First-principles data

## trigonal In4Sb in #164
PET-MAD-S 1.6 (machine-learned potential) results
remark: without LO-TO splitting
highest zone-center phonon frequency: 104 cm⁻¹

## trigonal Zn2Au2Pb3P4 in #164
PET-OMat-S (machine-learned potential) results
remark: without LO-TO splitting
highest zone-center phonon frequency: 246 cm⁻¹

## rhombohedral C6H18Cr2N12 in #148, at 1 GPa
r2SCAN+rVV10 results
remark: without LO-TO splitting
highest zone-center phonon frequency: 3510 cm⁻¹

## CS2 in P42/mnm
rVV10 results
remark: without LO-TO splitting
highest zone-center phonon frequency: 1478 cm⁻¹
experiment: CS2 (Cmce): highest zone-centre phonon = 1530 cm⁻¹ (ATR infrared)

## hexagonal CsCdCO3H in #187
SevenNet-0+D3(BJ) (machine-learned potential) results
remark: doubtful: it relaxed to a cell whose proportions differ from the given one's by over 8%; without LO-TO splitting
highest zone-center phonon frequency: 1394 cm⁻¹

## rhombohedral Ga3Zn3Cd2 in #155
r²SCAN results
remark: without LO-TO splitting
highest zone-center phonon frequency: 196 cm⁻¹

## tetragonal HgPbS2 in #123
LDA results
remark: without LO-TO splitting
highest zone-center phonon frequency: 194 cm⁻¹

## monoclinic FeMn3Ge2F12 in #5
GGA-PBEsol results
remark: without LO-TO splitting
highest zone-center phonon frequency: 427 cm⁻¹

## rhombohedral TiCaCl6 in #166
GGA-PBEsol results
remark: without LO-TO splitting
highest zone-center phonon frequency: 369 cm⁻¹

## InGaAlSb3 in Cm, +3% uniaxial strain along [001], other dimensions held
SevenNet-0 (machine-learned potential) results
remark: without LO-TO splitting
highest zone-center phonon frequency: 273 cm⁻¹

## hexagonal TiSiC2 in #186
GGA-PBEsol results
remark: without LO-TO splitting
highest zone-center phonon frequency: 791 cm⁻¹

## monoclinic Si5Se7 in #12
PET-OMat-S (machine-learned potential) results
remark: doubtful: it relaxed to a cell whose proportions differ from the given one's by over 8%; without LO-TO splitting
highest zone-center phonon frequency: 378 cm⁻¹

## H8NC3Cl in P21/c, -1.2% uniaxial strain along [010]
GGA-PBEsol results
remark: without LO-TO splitting
highest zone-center phonon frequency: 3002 cm⁻¹

## monoclinic Al2ScCu3Se6 in #5
PET-OMat-S+D3(BJ) (machine-learned potential) results
remark: without LO-TO splitting
highest zone-center phonon frequency: 355 cm⁻¹

## SnO2 in P21/c
GGA-PBEsol results
remark: without LO-TO splitting
highest zone-center phonon frequency: 800 cm⁻¹
experiment: SnO2 (rutile, P42/mnm): highest zone-centre phonon = 777 cm⁻¹ (single crystal, B2g mode)

## orthorhombic Co2MnB4 in #71
GGA-PBEsol results
remark: without LO-TO splitting
highest zone-center phonon frequency: 927 cm⁻¹